- Mo6NdTe8 in R-3, rhombohedral: r²SCAN+rVV10 maximum Drude plasma frequency 1.48 eV, maximum-to-median ratio of the three principal plasma frequencies 1.28
- SnSe2 in Fd-3m: HSE06 hybrid DFT calculated smallest direct gap 1.22 eV, calculated SOC-corrected band gap 1.01 eV [observed: SnSe2 (CdI2 type (C6), P-3m1): smallest direct gap 1.62 eV (direct transition, optical absorption); SnSe2 (P-3m1): band gap 1.2 eV (300 K, optical absorption)]
- Sn5Te6 in R-3m, rhombohedral: Boltzmann equation in the hybrid HSE06+D3 HSE06 BTE fraction of phonon thermal conductivity arising from intermode tunneling at room temperature 9.23 %, avg. phonon linewidth/frequency (300 K, BTE, HSE06) 1.53 %
- CuMn2(PO4)2 in P-1: Boltzmann equation in r²SCAN+U (remark: without scattering by spins) κ_lat anisotropy ratio (max/min) at room temperature from BTE calculations using r2SCAN with a Hubbard U correction 1.52, minimum over directions of the lattice thermal conductivity κl at room temperature from Boltzmann transport using r2SCAN with a Hubbard U correction 5.50 W m⁻¹ K⁻¹, κl,avg at room temperature from r²SCAN+U 6.95 W m⁻¹ K⁻¹
- AuAgO2 in C2/m, monoclinic: an optimally tuned hybrid with spin-orbit coupling calculated bandgap energy 2.00 eV
- (110)-oriented inverse perovskite InLa3O surface: r²SCAN+rVV10 work function φ 2.79 eV
- HfZnN2 in P3m1, trigonal: r²SCAN, without spin-orbit coupling, over all directions electron effective mass m* 1.04 m0
- Sc2SeS2 in Immm, orthorhombic: r²SCAN+rVV10 calculated bandgap energy 1.50 eV
- (100)-oriented RhSbAs surface in P21/c, monoclinic: r²SCAN+rVV10 E_surf 1.30 J/m^2
- Cs2AsTe3 in P21/c, monoclinic: r²SCAN+rVV10 E_form -0.77 eV atom⁻¹
- BiAu3Sr2 in Fmmm, orthorhombic: r2SCAN meta-GGA ρ_calc 9.72 g cm⁻³, energy relative to the most stable decomposition products 34 meV/atom, energy of cohesion 3.48 eV atom⁻¹, density of states at the Fermi energy 0.30 per eV per atom
- Ho2IrCu in P21/m: phonons alone in r²SCAN, at 300 K electronic mean free path ℓ at room temperature calculated with r²SCAN 4.4 nm